compound	symmetry	case	method	remark	result	measured
titanium tribromide (TiBr3)	-	two-dimensional (2D) nanosheet	PBEsol	-	largest on-site spin moment 0.810 μ_B	-
O3-potassium chromium disulfide	-	-	PBEsol	-	largest on-site spin moment 2.741 μ_B	ordered moment 3.04 μB (powder, for Cr, neutron diffraction)
LiHFePO5	#2	-	PBE	not the ground state	largest on-site spin moment 3.871 μ_B	-
alpha-PbO2-type germanium oxide	-	substitutional N impurity at the O site, substituted fraction x = 1/16	r2SCAN	doubtful	largest on-site spin moment 0.620 μ_B	-
K6MnO4	P63mc	-	PBEsol	-	largest on-site spin moment 3.552 μ_B	-
CrB	Cmcm	(001) surface, 5.8 Å film	PBEsol	doubtful: differences from other cells or methods may come from unequal k-meshes, smearings or other settings	largest on-site spin moment 1.008 μ_B	-
Na2PtO3	#70	substitutional Al impurity at the Pt site, substituted fraction x = 1/4	PBE	-	largest on-site spin moment 0.224 μ_B	-
WMoSe4	P-1	Bi substituting for Mo, 1 in 4	HSE06	-	largest on-site spin moment 0.546 μ_B	-
MnTiI6	R3	sheet, 2 layers	LDA	-	largest on-site spin moment 4.064 μ_B	-
Ti2TaNbO8	#21	-	PBEsol	-	largest on-site spin moment 0.517 μ_B	-
Li2MnO2F	#9	(010) facet, 13.1 Å slab	PBEsol	-	largest on-site spin moment 2.985 μ_B	-
BaSrCuWO6	I-4	-	PBE	-	largest on-site spin moment 0.566 μ_B; energy of mixing ΔE_mix (reference states: Sr2CuWO6 and Ba2CuWO6, both in space group I4/m) 7.852 meV per atom	-